Simulation summary

Formula  Symmetry  Case  Functional  Result  experiment
Sc2RuAl  Fm-3m  -  r2SCAN meta-GGA  bulk modulus 118 GPa  -
ZrTiCr2Ge2 (120)  Pmn21  -  r2SCAN meta-GGA  vacuum work function 4.43 eV  -
SnIr2O6  Pbcn  -  r2SCAN+rVV10  formation enthalpy -1.19 eV atom⁻¹  -
Nb4V2Si5  Ibam  -  r2SCAN meta-GGA  formation enthalpy -0.68 eV atom⁻¹  -
B2 nitinol  -  -  r2SCAN meta-GGA  bulk modulus 175 GPa  bulk modulus = 140 GPa (B2)
LaYSiS5  P212121  -  r2SCAN+rVV10  cell volume per atom 24.0 Å³/atom  -
(SCl3)(ICl4)  P21/c  -  rev-vdW-DF2  computed Eg^dir 1.73 eV  -
BaZr(BO3)2 (barium zirconium borate)  P21/m  -  r2SCAN meta-GGA  magnetic moment per atom 0.00 Bohr magnetons per atom  -
Li2Ni5MnO8  P4122  -  r2SCANh  computed band-gap energy 2.01 eV  -
WNiB (001)  Pnma  non-spin-polarized  r2SCAN meta-GGA  vacuum work function 4.96 eV  -
AuCrSnTe5  Cm  -  r2SCAN+rVV10  cell volume per atom 28.8 Å³/atom  -
CaZn2O3  P3m1  -  r2SCAN meta-GGA  cell volume per atom 12.5 Å³/atom  -
NbFe2  Fd-3m  double counting: fixed, bands: pbesol, kelvin: 300  PBEsol+DMFT at 300 K with a fixed double counting, paramagnetic  paramagnetic DMFT band gap 0.0 eV; m*/m_band (DMFT) 2.22; DMFT electronic specific heat coefficient per formula unit 29.6 mJ/(mol K²); maximum persistent local moment μ_loc (one Cartesian component, paramagnetic DMFT) 0.58 μ_B; highest DMFT-calculated instantaneous local moment along the quantization axis 1.99 μ_B  -
Ba2Ca3O5  R-3m  -  r2SCAN meta-GGA  computed band-gap energy 2.88 eV  -
Si2BP  I-42d  -  HSE06 hybrid DFT  computed band-gap energy 0.95 eV  -
CsPtGe  Cmce  -  r2SCAN meta-GGA  ρ 6.74 g cm⁻³; decomposition energy ΔEd (compound minus competing phases) -27 meV atom⁻¹; E_coh 3.88 eV atom⁻¹; N(EF) 0.27 per eV per atom  -
Ge2TaO6  C2/c  -  r2SCAN meta-GGA  cell volume per atom 10.8 Å³/atom  -
post-aragonite strontium carbonate  -  -  DD-RSH-CAM with spin-orbit coupling  computed band-gap energy 9.13 eV  -
CuTe2Cl  P21/c  -  r2SCAN meta-GGA  cell volume per atom 28.7 Å³/atom  volume = 27.39 Å³/atom (diffraction)
Mn2IrO6  P-31m  -  r2SCAN+U  computed band-gap energy 0.00 eV  -
Th3P4-type Sm3S4 (321)  -  -  r2SCAN meta-GGA  surface energy per unit area 0.75 J/m^2  -
Na4Cd2Bi2O  I4/mmm  -  r2SCAN+rVV10  ρ 6.06 g cm⁻³; decomposition energy ΔEd (compound minus competing phases) -13 meV atom⁻¹; E_coh 2.38 eV atom⁻¹  -
YRuVO6  Cccm  -  r2SCAN meta-GGA  formation enthalpy -2.26 eV atom⁻¹  -
ZrWN2 (10-1)  P21/m  -  r2SCAN meta-GGA  surface energy per unit area 1.02 J/m^2  -